| formula | symmetry | system | theory | remark | result | experimental value |
|---|---|---|---|---|---|---|
| Lu3RuGa2Zn3 | P-62m | - | DFT-PBEsol | - | lowest Γ-point phonon frequency excluding acoustic modes (imaginary reported as negative) 75.31 cm^-1 | - |
| MgCdH4F8 | F222 | - | DFT (LDA) | doubtful: it includes the strain energy of another functional's geometry | E<sub>f</sub> -2.56 eV per atom | - |
| Cd<sub>5</sub>Be<sub>2</sub>STe<sub>6</sub> | Cm | - | DFT-r2SCAN | - | theoretical lowest direct band-gap energy E<sub>dir</sub> 1.431 eV | - |
| Ag<sub>2</sub>MnF<sub>6</sub> | C2/m | - | DFT-PBEsol | without LO-TO splitting | highest optical phonon frequency at Γ 548 cm^-1 | - |
| MgCd<sub>6</sub>ZnS<sub>8</sub> | P-42m | 2 GPa | DFT-HSE06 | - | a 5.739 Å; lattice parameter c 11.49 Å; calculated density 4.480 g/cc; mean NN distance 2.437 Å; shortest S nearest-neighbour distance 2.346 Å; longest S–neighbour distance in the first coordination sphere 2.524 Å | - |
| CaCrF<sub>6</sub> | R-3m | - | MACE-MPA-0 (machine-learned potential) | - | mean atomic volume 12.6 Å^3/atom | CaCrF6 (R-3): volume = 14.54 Å³/atom (diffraction) |
| Mn<sub>2</sub>Rh<sub>3</sub>Sb | P-3m1 | biaxially strained by +1.5% in the (0001) plane | DFT-r2SCAN | - | mean atomic volume 15.3 Å^3/atom | - |
| W<sub>2</sub>Ir<sub>3</sub>Pt<sub>3</sub> | P-6m2 | - | SevenNet-l3i5 (machine-learned potential) | - | mean atomic volume 15.2 Å^3/atom | - |
| Ga<sub>4</sub>N<sub>3</sub>P | Amm2 | - | PET-OMat-S (machine-learned potential) | - | bulk elastic modulus 123 GPa | - |
| InGa2AlAs4 | Pm | +1.5% uniaxial strain along [100] | DFT-PBEsol | - | mean atomic volume 24.4 Å^3/atom | - |
| PaRu<sub>2</sub>In | Fm-3m | biaxially strained by -0.8% in the (001) plane | DFT-PBEsol | - | mean atomic volume 18.0 Å^3/atom | - |
| DyCu2Si2 | I4/mmm | +1% uniaxial strain along [001] | DFT-PBEsol | - | a 3.913 Å; lattice parameter c 10.03 Å; calculated density 7.476 g/cc; mean NN distance 2.488 Å; shortest Cu nearest-neighbour distance 2.368 Å; longest Cu–neighbour distance in the first coordination sphere 2.368 Å | unstrained DyCu2Si2 (ThCr2Si2 type, I4/mmm): a = 3.965, c = 9.962 Å (powder, 300 K, X-ray diffraction) |
| Hf<sub>3</sub>Pt<sub>2</sub>PdAl<sub>3</sub> | P-62m | - | optB88-vdW | - | E<sub>f</sub> -0.95 eV per atom | - |
| ZrTiGe<sub>2</sub>O<sub>8</sub> | I-4 | biaxially strained by +1.2% in the (001) plane | SevenNet-0 (machine-learned potential) | - | strain energy per atom 3.719 meV per atom; mean in-plane stress σ<sub>∥</sub> (positive = tensile) 4.736 GPa | - |
| C<sub>4</sub>H<sub>6</sub>N<sub>4</sub>O<sub>3</sub>S<sub>2</sub> | P-1 | biaxially strained by -0.5% in the (100) plane | r2SCAN+D3(BJ) | - | a 5.265 Å; length of lattice vector b 8.771 Å; lattice parameter c 9.187 Å; calculated density 1.863 g/cc; mean NN distance 1.223 Å; shortest H nearest-neighbour distance 1.021 Å | C4H6N4O3S2 (P-1): a = 5.318, b = 9.065, c = 9.43 Å (single crystal, single-crystal X-ray diffraction, on the paper's own axes) |
| α-Ti | P63/mmc | -0.5% biaxial strain in the (11-20) plane | spline MEAM (force field) | - | strain energy per atom 0.466 meV per atom; mean in-plane stress σ<sub>∥</sub> (positive = tensile) -0.844 GPa | - |
| MgTaPt<sub>6</sub> | P4/mmm | - | EAM (force field) | - | elastic stiffness coefficient c<sub>44</sub> 50.46 GPa; Hill-averaged Poisson ratio 0.423; polycrystalline longitudinal sound velocity 3.501 km/s; aggregate shear-wave velocity V<sub>S</sub> 1.277 km/s; Debye temperature derived from elastic moduli 172.1 K | - |
| RuCu<sub>8</sub> | I4/mmm | - | MACE-MPA-0 (machine-learned potential) | without LO-TO splitting | highest optical phonon frequency at Γ 211 cm^-1 | - |
| Zr<sub>2</sub>PdCu | P4/mmm | [110] axis strained uniaxially by +1% | PET-OMAD-S (machine-learned potential) | doubtful: it relaxed to a cell whose proportions differ from the given one's by over 8% | strain energy per atom 0.362 meV per atom; uniaxial normal stress (compression negative) 0.713 GPa | - |
| NbZrN<sub>2</sub> | P-6m2 | constrained to the HfZrN<sub>2</sub> lattice | MS-PBEl | - | density of states within about 0.2 eV of the Fermi energy 0.485 states/eV per atom | - |
| Ta<sub>2</sub>PdNi<sub>3</sub>Al<sub>2</sub> | P3m1 | - | r2SCAN-L | doubtful: the average over energy may be far from the value at the Fermi level itself, and can even change the other way | density of states within about 0.2 eV of the Fermi energy 0.531 states/eV per atom | - |
| CoNi<sub>4</sub>Fe<sub>3</sub> | I4/mmm | - | EAM (force field) | - | Debye temperature derived from elastic moduli 390.5 K | - |
| ScTaMoIr | F-43m | - | DFT-r2SCAN | - | bulk elastic modulus 209 GPa | - |
| Au<sub>2</sub>SnBi | P-6m2 | P-6m2 ordering, 50% unlike pairs | DFT-r2SCAN | - | E<sub>f</sub> -0.06 eV per atom | - |
| CrPd<sub>3</sub> | I4/mmm | 2.5 GPa | DFT-PBEsol | - | theoretical band gap 0.00 eV | - |
| scandium dioxide | I4<sub>1</sub>/amd | - | DFT (LDA) | - | E<sub>f</sub> -2.82 eV per atom | - |
| ScHfPt<sub>4</sub>Si<sub>2</sub> | Amm2 | - | DFT-PBEsol | - | E<sub>f</sub> -1.14 eV per atom | - |
| Zr<sub>5</sub>Mn<sub>4</sub>Ru | P4/mmm | constrained to the Nb<sub>5</sub>Mn<sub>4</sub>Ru lattice | mBEEF | - | largest single-site spin moment (m<sub>max</sub>) 0.674 μ_B | - |
| CaMg | Pm-3m | - | SevenNet-0 (machine-learned potential) | - | bulk elastic modulus 23 GPa | - |
| C<sub>4</sub>H<sub>12</sub>Br<sub>4</sub>FeP | F-43m | biaxially strained by +2% in the (001) plane | r2SCAN+D3(BJ) | - | theoretical band gap 1.86 eV | - |
| Co<sub>8</sub>Fe<sub>4</sub>Si<sub>3</sub>Ge | Pm-3m | - | DFT-r2SCAN | - | a 5.626 Å; calculated density 7.944 g/cc; mean NN distance 2.424 Å | - |
| CaSc<sub>2</sub>FeSe<sub>6</sub> | R-3 | - | sX-LDA | - | net magnetic moment μ 0.55 Bohr magnetons per atom | - |